DFT results

At the PBE level, a (110) slab of rutile titanium(IV) oxide in P42/mnm, tetragonal (slab thickness = 6.5 Å) (remark: doubtful: it includes the strain energy of another functional's geometry) shows a specific surface energy of 0.25 J m-2. When TiO2 (rutile, P42/mnm) is measured, the mean surface energy is 2.2 J/m² (anhydrous surface).

At the rev-vdW-DF2 level, a nanosheet of Sn2SbS2I3 in Cmc21, orthorhombic (2-layer slab) shows a calculated band gap Eg of 0.96 eV. As measured, bulk Sn2SbS2I3 (orthorhombic, Cmcm) has a band gap of 1.5 eV.

According to MACE-MPA-0 (machine-learned potential), a (010) slab of α-HGaO2 (slab thickness = 7.4 Å) has a specific surface energy of 1.20 J m-2.

At the MACE-MPA-0 (machine-learned potential) level, As_{Ge} in SiGe in R-3m, rhombohedral (1/14 substitution) shows a substitution energy E_sub of 0.11 eV.

According to vdW-DF-cx, Pb substituting for Ga (site 1 of 3) in InGa3N4 in P3m1 (1 in 12) (remark: doubtful: it includes the strain energy of another functional's geometry) has a substitution energy E_sub of 3.72 eV.

According to PBEsol, a (010) slab of AlB3N3P in Cm, monoclinic (slab thickness = 7.0 Å) has a conduction band minimum below the vacuum level of 4.21 eV.

According to PBE, Cd_{In} in bcc indium metal (1/32 substitution) has a substitution energy E_sub of -0.04 eV.

According to PBEsol, Hf3Co2Ge3 in Cmcm, orthorhombic has an average DOS within approximately ±0.4 eV of the Fermi level of 0.696 states/eV per atom.

At the r2SCAN level, Cu_{Zn} (site 5 of 5) in Mg2Zn5O7 in R3m, rhombohedral (1/15 substitution) shows a net spin magnetic moment per cell of 1 μB and a largest local spin magnetic moment μ_spin of 0.655 μB.

According to WC, Hf3Zr4Sn in Pmm2 has an average DOS within approximately ±0.4 eV of the Fermi level of 1.046 states/eV per atom.

At the PBEsol level, a neutral Ti vacancy in TiTaC2 in R-3m (28-atom cell, from the pure elements) shows a defect formation enthalpy ΔHf of 6.80 eV.

At the PBE level, Ge_{Sb} (6-fold site) in a sheet of Sb2Se3 (diantimony triselenide) (4.17% Ge doping) shows a distance between the outermost atomic planes of 6.304 Å, an average distance from the impurity site to the 6 nearest atoms of 2.749 Å and a relative change in area per atom of -6.167 %.

According to PBEsol, Br_{S} in wurtzite cadmium monosulfide (1/24 substitution) has a calculated widest gap in the density of states around EF of 1.049 eV and a calculated energy gap between occupied and unoccupied states of 0.000 eV. Experimentally, undoped CdS (wurtzite, P63mc) has a band gap of 2.45 eV.

According to HSE06, the (11-20) surface of Zn4S3Se in P3m1 (7.7 Å film) has a calculated Eg^dir of 3.656 eV.

According to r2SCAN, the (100) surface of InAgTe2 in P-421m (14.7 Å film) has a calculated Eg^dir of 1.121 eV. In experiments on bulk InAgTe2 (I-42d), the smallest direct gap is 1.12 eV (300 K, absorption).

According to PET-MAD-S 1.6 (machine-learned potential), a (010) slab of Ge5Si in Imm2, orthorhombic (H-passivated thin film, t = 18.2 Å) has an excess energy per unit surface area vs. the bulk and free H2 molecules of 0.440 J m-2.

According to PBE, wurtzite indium monoantimonide in P63mc, hexagonal has an average volume per atom of 36.1 Å³ per atom. Experiment gives InSb (F-43m) a volume of 33.85 Å³/atom (diffraction).

At the PET-OMAD-S (machine-learned potential) level, In2GaBAl4N8 in Cm, monoclinic shows a heat of formation of -0.78 eV per atom.

According to r2SCAN, a (0001) slab of Pb3Sn in P63/mmc, hexagonal (slab thickness = 5.6 Å) (remark: doubtful: it includes the strain energy of another functional's geometry) has a specific surface energy of 0.20 J m-2.

At the PBEsol level, a (001) slab of CsI3 (caesium triiodide) in Pnma, orthorhombic (slab thickness = 10.1 Å) shows a specific surface energy of 0.09 J m-2.

At the r2SCAN level, Y2InAlO6 in R3 shows a density of 5.754 g/cm³, an average nearest-neighbor distance ⟨dNN⟩ of 2.009 Å, a lattice parameter along the a axis of 5.480 Å, a c lattice constant of 13.83 Å, a mean interatomic distance between yttrium and its 6 nearest neighbouring atoms of 2.309 Å and a mean interatomic distance between indium and its 6 nearest neighbouring atoms of 2.170 Å.

At the LDA level, InGaMgO4 in R3m shows a heat of formation of -2.34 eV per atom.

At the PBE0+D3(BJ)-ATM level, N substituting for O (3-fold site) in LaSc2RuO6 in R3 (1 in 24) shows a calculated energy gap between occupied and unoccupied states of 2.925 eV, a net spin magnetic moment per cell of 5 μB and a largest local spin magnetic moment μ_spin of 0.950 μB.

At the r2SCAN+rVV10 level, Hf2TiSe6 in C2/m (remark: doubtful: it includes the strain energy of another functional's geometry) shows a heat of formation of -1.46 eV per atom.

According to rev-vdW-DF2, a sheet of SnPtSe4 in C2/m (2 layers) has an ionisation energy of 5.55 eV.

At the r2SCAN level, Sr4MgZnN4 in Cmmm, orthorhombic shows an effective mass of electrons of 0.27 m_0.

According to PBEsol, Br_{I}⁰ in a sheet of La2C2IBr (24-atom simulation cell, with respect to the elemental phases) has a defect formation enthalpy ΔHf of -0.54 eV.

According to PBEsol, PtNiGe2 in Pmn21 (remark: doubtful: it includes the strain energy of another functional's geometry) has a heat of formation of -0.36 eV per atom.

At the PET-OMat-S (machine-learned potential) level, Si_{i}⁰ in SnSi4C5 in Cm, monoclinic (30-atom simulation cell, with respect to the elemental phases) shows a defect formation enthalpy ΔHf of 8.30 eV.

At the PBE+D3(BJ) level, a nanosheet of SbNbS4 in P2/m, monoclinic (1L) shows an average nearest-neighbor distance ⟨dNN⟩ of 2.496 Å, a distance between the outermost atomic planes of 2.922 Å, a lattice parameter along the a axis of 3.562 Å and a b lattice parameter of 6.489 Å.

According to optB86b-vdW, a (010) slab of ZrTiN2 in Pmmn, orthorhombic (slab thickness = 6.7 Å) has a work function of 2.78 eV.

According to r2SCAN, P_{As} in chalcopyrite magnesium silicon arsenide (1/16 substitution) has a lattice parameter along the a axis of 5.902 Å, a c lattice constant of 10.65 Å, an average distance from the impurity site to the 4 nearest atoms of 2.415 Å and a relative change in volume per atom of -0.750 %.